Calculated properties

YCu₂BiO₂Se₂ in Cmm2, external pressure of 10 GPa | DFT-r2SCAN | unit-cell parameter a 5.400 Å | cell length b 16.16 Å | unit-cell edge length c 8.438 Å | calculated density 8.320 g/cm^3 | mean nearest-neighbor separation 2.339 Å | shortest Y nearest-neighbour distance 2.234 Å
AlGeTaO₆ in P4₂nm | DFT-r2SCAN | unit-cell parameter a 4.521 Å | unit-cell edge length c 8.792 Å | calculated density 6.958 g/cm^3 | mean nearest-neighbor separation 1.905 Å
La₃Ga₄Sn₂ in C2/m | DFT-r2SCAN | unit-cell parameter a 11.99 Å | cell length b 4.405 Å | unit-cell edge length c 8.914 Å | calculated density 6.655 g/cm^3 | mean nearest-neighbor separation 2.759 Å | conventional-cell β 98.53 °
Li2MnSiO4 in Pmn21 | PBE+U | unit-cell parameter a 6.369 Å | cell length b 5.426 Å | unit-cell edge length c 5.035 Å [lab value: a = 6.31, b = 5.394, c = 5.019 Å (powder, on the paper's own axes)]
YLuO₃ in Pnma, -1.5% equibiaxial strain in (100) | DFT-r2SCAN | unit-cell parameter a 5.926 Å | cell length b 8.142 Å | unit-cell edge length c 5.501 Å | calculated density 7.804 g/cm^3 | mean nearest-neighbor separation 2.183 Å | shortest Lu nearest-neighbour distance 2.168 Å
C6H4BrNO in P21/c, at 4 GPa | HSE06+D3 | unit-cell parameter a 14.60 Å | cell length b 5.910 Å | unit-cell edge length c 6.100 Å | calculated density 2.369 g/cm^3 | mean nearest-neighbor separation 1.209 Å | shortest N nearest-neighbour distance 1.303 Å [lab value: C6H4BrNO (P21/c): a = 15.06 Å (290 K, X-ray diffraction, on the paper's own axes)]
Ag5PO4Te in P4/nmm | DFT-HSE06 | unit-cell parameter a 7.077 Å | unit-cell edge length c 7.415 Å | calculated density 6.814 g/cm^3 | mean nearest-neighbor separation 2.037 Å
Cu₂HgSnS₃Se in Cm | DFT-r2SCAN | unit-cell parameter a 7.999 Å | cell length b 8.000 Å | unit-cell edge length c 6.810 Å | calculated density 5.826 g/cm^3 | mean nearest-neighbor separation 2.370 Å | conventional-cell β 125.6 °
InGaSTe in P3m1 | r2SCAN+D3(BJ) | unit-cell parameter a 3.962 Å | unit-cell edge length c 16.70 Å | calculated density 5.034 g/cm^3 | mean nearest-neighbor separation 2.574 Å
A15 V3Si in Pm-3n | DFT-r2SCAN | unit-cell parameter a 4.682 Å | calculated density 5.853 g/cm^3 | mean nearest-neighbor separation 2.410 Å | shortest Si nearest-neighbour distance 2.617 Å | maximum first-shell Si–neighbour separation r_max 2.617 Å [lab value: a = 4.712 Å, density = 5.74 g/cm³ (specific gravity)]
Lu₂CCl₂ in R3̄m, +1% uniaxial strain parallel to [11̄00] | r2SCAN+D3(BJ) | unit-cell parameter a 3.611 Å | unit-cell edge length c 27.01 Å | calculated density 7.113 g/cm^3 | mean nearest-neighbor separation 2.542 Å | shortest C nearest-neighbour distance 2.440 Å | maximum first-shell C–neighbour separation r_max 2.461 Å [lab value: unstrained Lu2CCl2 (3R, R-3m): a = 3.602, c = 27.16 Å]
LaNd₂SnO in P4/mmm, -2% equibiaxial strain in (001) | DFT-PBEsol | unit-cell parameter a 4.762 Å | unit-cell edge length c 5.049 Å | calculated density 8.152 g/cm^3 | mean nearest-neighbor separation 2.607 Å | shortest O nearest-neighbour distance 2.381 Å | maximum first-shell O–neighbour separation r_max 2.525 Å